- Sb4Se3Te3 in Cm, sheet, 1 layer: HSE06+D3(BJ) calculated minimum vertical band gap 1.248 eV
- Nb2O3Se in P3m1, Ta substituting for Nb (3-fold site), under -3% of biaxial strain in the (0001) plane (on the ordered crystal's own axes), 25% Ta: LDA (VWN) (remark: doubtful) DOS within ~0.4 eV of EF 0.769 states/eV per atom
- FeCoB2 (100) surface in I-4m2, #119, slab thickness = 7.3 Å: r2SCAN (remark: doubtful: it includes the strain energy of another functional's geometry) γ_surf 3.31 J/m²
- Zn2SSe in P-4m2, neutral Zn interstitial, 32-atom cell, from the pure elements: PBEsol (remark: doubtful: it includes the strain energy of another functional's geometry) formation enthalpy 2.77 eV
- Cs2PdHgI5Cl in Fmm2, #42: revTPSS (remark: doubtful: it includes the strain energy of another functional's geometry) alloy formation enthalpy from the I4/mmm parent compounds Cs2PdHgCl6 and Cs2PdHgI6 3.923 meV/atom
- Au3Cu, (111) film, about 9 Å thick: PBE E_vac − EF 5.08 eV
- Au4N3F3 in C2, #5: r2SCAN (remark: doubtful: it includes the strain energy of another functional's geometry) formation energy from the elements 0.34 eV atom⁻¹
- BaSrHf2O6 in P4/mmm: PBEsol mean atomic volume 14.1 A^3/atom
- ZrN in P63/mmc, #194: PBEsol DOS within ~0.2 eV of EF 0.367 states/eV per atom
- Sn3GeS8 in P2/m, sheet, 1 layer: PBE0@PBE VBM depth below vacuum 7.58 eV
- Fe2Co3Al in P4/mmm: EAM (force field) c44 103.1 GPa
- Mg5Zn3Se6Te2 in P1, #1: PET-OMat-S+D3(BJ) (machine-learned potential) compression modulus 49 GPa
- Ge2Se3S in P1, #1: MACE-MPA-0 (machine-learned potential) mean atomic volume 30.7 A^3/atom
- orthorhombic Bi2Se3 in Pnma, #62, 2D slab, thickness of 2 layers: r2SCAN+D3(BJ) energy of cleavage 0.52 J/m²
- Pt3NiSi4 in Pm: PW91 DOS within ~0.4 eV of EF 0.264 states/eV per atom
- Cd3Mn2ZnO6 in Cm, #8: PBE calculated Eg 0.00 eV
- In3AlAs4 in R3m, neutral In vacancy (site 3 of 3), 32-atom cell: PBE average outward relaxation of the first-neighbor shell around the defect -0.310 Å, maximum host-atom displacement 0.349 Å
- In2SeS in P3m1, #156, 2D slab, 1L nanosheet: PBE+D3 (remark: doubtful) EA 4.40 eV
- MgCl2 in Pna21, #33: PBEsol mean atomic volume 28.8 A^3/atom; vs experiment: MgCl2 (P-3m1): volume = 22.68 Å³/atom (diffraction)
- PtIn2 in Fm-3m, Au substituting for Pt, 1 in 8: PBE (remark: doubtful: it includes the strain energy of another functional's geometry) substitution energy E_sub 0.65 eV
- rutile TiO2 (001) surface in P42/mnm, #136, slab thickness = 7.4 Å: PBE+U EA 3.64 eV; vs experiment: TiO2 (rutile, P42/mnm): electron affinity = 3.9 eV (approximate)
- 1T-TiSe2, 2D slab, thickness of 3 layers: PBE+D3(BJ) energy of cleavage 0.60 J/m²
- TaNbC2 in P-6m2, #187: LDA DOS within ~0.4 eV of EF 0.387 states/eV per atom
- Be2YTaSi2 in P-3m1, #164, neutral vacancy on the Ta sublattice (VTa), pure-element reservoirs, 24-atom supercell: vdW-DF (remark: doubtful: it includes the strain energy of another functional's geometry) formation enthalpy 2.35 eV
- FeCo2, thin (0001)-oriented layer, ~12 Å thick ({111} of the parent cubic lattice), outermost Co replaced by Mn: PBE (remark: doubtful) net magnetization 0.71 μB per atom
- K2NiF4-type Sr2VO4: r2SCAN+rVV10 net magnetization 0.14 μB per atom
- ScCd3 in P63/mmc, (0001) surface, 7.2 Å film: WC E_vac − EF 4.07 eV
- Mg2Sn5GeO8 in Pm, #6: PBEsol mean atomic volume 14.9 A^3/atom
- H4NBr (110) surface in P-43m, #215, slab thickness = 14.0 Å: PBE0@PBE calculated Eg 5.69 eV
- MgCu2-type ScFe2, Ta-for-Sc substitution (TaSc), 1 out of 8: PBEsol substitution energy E_sub 0.23 eV
- 1T-SnSe2 in P-3m1, #164, 2D slab, thickness of 2 layers: LDA VBM depth below vacuum 6.10 eV
- Ga2SeS, neutral vacancy on the Ga sublattice (VGa) (next to 1 Ga and 3 Se) in a sheet, 36 atoms per supercell: PBE largest single-site spin moment (m_max) 0.137 Bohr magnetons